DFT results

* Zr (space group Cmcm), Ca_Zr, 12.5% Ca-doped, under -1.5% (10-10) epitaxial strain: DFT-PBE lattice parameter a 3.174 angstrom, b lattice parameter 5.816 angstrom, c 5.096 angstrom, average nearest-neighbor distance at the 12-coordinate dopant site 3.235 angstrom, ΔV_atom/V_atom 2.250 %
* SnGe4 (space group Cm), P_Sn (site 1 of 2), substituted fraction x = 1/6: vdW-DF-cx (remark: doubtful: it includes the strain energy of another functional's geometry) ΔE_sub 0.3 eV
* GaAl2As3(010) surface (space group Imm2), 6.1 Å thick: DFT (LDA) VBM depth below vacuum 5.4 eV
* Al4P3Sb (space group R3m), Zn_Al (site 4 of 4), substituted fraction x = 1/16: DFT-PBEsol density of states within about 0.4 eV of the Fermi energy 0.071 states/eV per atom
* In2GaSb3 (space group P3m1): DFT-PBEsol (remark: doubtful) density of states within about 0.4 eV of the Fermi energy 0.059 states/eV per atom
* delta-Ni2Al3(10-10) surface, 10.5 Å thick: DFT-PBE average distance from each atom to its closest neighbor 2.411 angstrom, separation of the film's two opposite outermost atomic planes 9.134 angstrom, min. internuclear distance 2.342 angstrom
* α-SnO (space group P4/nmm), sheet, 2 layers: DFT (LDA) electron affinity 3.8 eV; vs measured: SnO (P4/nmm): electron affinity 3.8 eV (printed film about 4 nm thick, UPS)
* Ta2GaAl (space group Pmmm): DFT-PBEsol lattice parameter a 2.809 angstrom, b lattice parameter 4.133 angstrom, c 5.613 angstrom, density ρ 11.69 g cm⁻³, average distance from each atom to its closest neighbor 2.799 angstrom, min. internuclear distance 2.792 angstrom
* Al3P2As (space group P3m1): DFT-HSE06 calculated smallest valence-to-conduction band gap at the same k-point 3.250 eV
* AuCuSn8(010) surface (space group C222), 5.8 Å thick: DFT-PBEsol workfunction 3.8 eV
* tetragonal KHF2(100) surface, 5.6 Å thick: PBE0@PBE calculated smallest valence-to-conduction band gap at the same k-point 9.815 eV
* NbW3S5Se3 (space group Cm), S_Se⁰ (next to 3 W), 24 atoms per supercell: rev-vdW-DF2 (remark: doubtful) density of states within about 0.4 eV of the Fermi energy 0.256 states/eV per atom
* WMoS2Te2 (space group P3m1), In_W, substituted fraction x = 1/4: r2SCAN+SOC (remark: doubtful: it includes the strain energy of another functional's geometry) ΔE_sub 3.2 eV
* Mg3ZnCd6In6 (space group P1): DFT-PBEsol (remark: doubtful: the cell and its end members may not have kept one structure) mixing energy relative to Mg2Cd3In3 and Zn2Cd3In3 in the Cm structure 4.094 meV atom⁻¹
* Mg2SnSiO6 (space group R3): DFT-PBEsol lattice parameter a 5.043 angstrom, c 13.62 angstrom, density ρ 4.838 g cm⁻³, average distance from each atom to its closest neighbor 1.882 angstrom, avg. distance from Mg to its 3 NNs 2.036 angstrom
* Pb3S2Se (space group P-3m1), V_S⁰, 24 atoms per supercell: DFT-PBEsol mean outward NN displacement Δr around the defect -0.052 angstrom, maximum atomic displacement in the host lattice 0.106 angstrom
* LaCu2InO4 (space group C2/m): DFT-r2SCAN (remark: without LO-TO splitting) top zone-centre optical mode 664 cm⁻¹
* In3PSb2 (space group Cm), neutral P-on-Sb antisite, 30-atom cell: PBEsol+D3 calculated occupied-unoccupied gap 0.000 eV
* SnSSe (space group P3m1), Cl substituting for S (site 2 of 2), 1 in 8: PBE+D3(BJ) calculated largest spacing between adjacent energy levels near the Fermi level 0.243 eV, calculated occupied-unoccupied gap 0.000 eV; vs measured: SnSSe (alloy, P-3m1): band gap 1.59 eV (nanostructure, diffuse reflectance)
* In3PAs2 (space group I-4m2): DFT-HSE06 calculated smallest valence-to-conduction band gap at the same k-point 0.686 eV; vs measured: In3PAs2 (alloy, F-43m): band gap 0.7 eV (0 K, transmission edge and photoluminescence)
* SnO2, film with its surfaces parallel to the (100) planes, around 11 angstroms thick, outermost oxygen swapped out for selenium: PBE+D3 (remark: doubtful) workfunction 5.3 eV
* β-Co: MEAM (force field) V/N 11 Å³/atom; vs measured: volume 11.17 Å³/atom (diffraction)
* Cd2SSe (space group P4/mmm): PET-MAD-S 1.6 (machine-learned potential) ΔEf -0.7 eV atom⁻¹
* Hf3C2N (space group I4/mmm), (001) surface, 20.6 Å film: DFT-PBEsol density of states within about 0.2 eV of the Fermi energy 0.178 states/eV per atom